Task: estimate the r²SCAN result for the rutile germanium dioxide (310) surface [P4₂/mnm].
Answer: surface energy per unit area 1.41 J m-2

Q: What does r²SCAN+rVV10 give for the In₅As₃S₃ (110) surface [Pmm2]?
A: The surface energy per unit area is 0.69 J m-2.

Q: What does HSE06, with r²SCAN's spin-orbit correction give for Tl₂BeSnTe₄ [I-42m]?
A: The calculated photodiode Eg is 0.77 eV.

Q: What does r²SCAN give for La3YO6 [R-3]?
A: The bulk modulus is 125 GPa.

Task: estimate the r²SCAN result for CaPdCu [Pnma].
Answer: density 6.12 g/cc, cohesive energy 3.78 eV per atom and DOS at EF 0.332 per eV per atom

Task: estimate the r²SCAN+rVV10 result for scheelite-type hafnium germanate.
Answer: heat of formation -2.90 eV per atom

Q: What does r²SCAN give for Mg₅VO₆ [C2/m] (remark: without scattering by spins)?
A: The κph,a (300 K, r2SCAN BTE) is 32.48 W/m·K, the lattice contribution to the thermal conductivity along b at 300 K (Boltzmann transport, r2SCAN meta-GGA) is 28.01 W/m·K, the lattice thermal conductivity along the c axis at 300 K (BTE, r2SCAN) is 32.04 W/m·K, the directionally averaged lattice thermal conductivity κl at 300 K for a monoisotopic composition (Peierls–Boltzmann equation, r2SCAN) is 32.01 W/m·K and the maximum directional lattice thermal conductivity at 300 K from the Boltzmann transport equation with r2SCAN is 33.50 W/m·K.

Q: What does HSE06 give for PON [I212121]?
A: The calculated min. direct gap is 7.27 eV.

Task: estimate the r²SCAN result for Tb₄CoAg [F-43m].
Answer: volume 24.3 A^3/atom

Q: What does HSE06 give for Nb3SiN [Cmcm]?
A: The calculated electronic band gap is 0.00 eV.

Task: estimate the PBEsol result for the (10-12) surface of Zr2CS MAX phase [P63/mmc].
Answer: surface energy per unit area 2.18 J m-2

Q: What does r²SCAN give for the (21-31) surface of Hf2NiGa3 [R-3m]?
A: The vacuum work function is 3.96 eV.

Q: What does r²SCAN give for Ba₂Tl₃Sn [P3m1]?
A: The heat of formation is -0.53 eV per atom.

Q: What does r²SCAN+rVV10 give for CuNiSbS3 [P212121]?
A: The maximum directional lattice thermal conductivity at 300 K from the Boltzmann transport equation with r2SCAN is 3.72 W/m·K.

Task: estimate the r²SCAN+rVV10 result for CaBi₃O₇ [Pnma].
Answer: calculated electronic band gap 0.00 eV

Q: What does HSE06 give for Tl₂Te₃ (dithallium tritelluride) [C2/c]?
A: The volume is 34.6 A^3/atom.
In the lab, Tl2Te3 (Cc) shows a volume of 32.91 Å³/atom (diffraction).

Task: estimate the HSE06 result for Ti2SnO6 [P42/mnm].
Answer: calculated min. direct gap 3.28 eV

Q: What does r²SCAN+rVV10 give for HfMoTc [Cmcm]?
A: The bulk modulus is 223 GPa.

Task: estimate the Boltzmann equation in the hybrid HSE06 result for Mg4CdS5 [R3m].
Answer: relative weight of the Wigner coherence term in κ_lat at 300 K (BTE with the HSE06 hybrid functional) 0.94 %, highest-to-lowest directional ratio of lattice thermal conductivity κl at 300 K obtained by solving the BTE with HSE06 3.51, lowest principal lattice thermal conductivity (LTC) at 300 K from an HSE06 phonon BTE calculation 5.51 W/m·K, mean relative phonon linewidth at 300 K (BTE, HSE06) 0.84 %, average lattice thermal conductivity at 300 K from the Boltzmann transport equation (HSE06) 14.73 W/m·K and HSE06 mean lattice thermal conductivity κ_lat at 300 K including boundary scattering in 20 nm grains 4.71 W/m·K

Q: What does phonons alone in r²SCAN, at 300 K give for Zr₄GaN₂ [Cmcm]?
A: The electron mean free path λ at 300 K (r2SCAN) is 6.2 nm.

Q: What does r²SCAN give for In2Se5 [C2/m]?
A: The high-frequency dielectric constant ε∞ (r2SCAN) is 9.37.

Task: estimate the r²SCAN result for SrMo2O4(AsO4)2 [P21/c].
Answer: high-frequency dielectric constant ε∞ (r2SCAN) 3.58

Task: estimate the r²SCAN result for ZrO2 [Pca21].
Answer: negative of the reaction energy with ice 0.00 eV per molecule and first-step mass uptake from ice 0.00 %

Q: What does r²SCAN, with independent particles give for Cu₃Mn₃Te₈ [R-3m]?
A: The k (film, λ = 365 nm) is 1.48 and the 365 nm refractive index (RI) of the film is 1.95.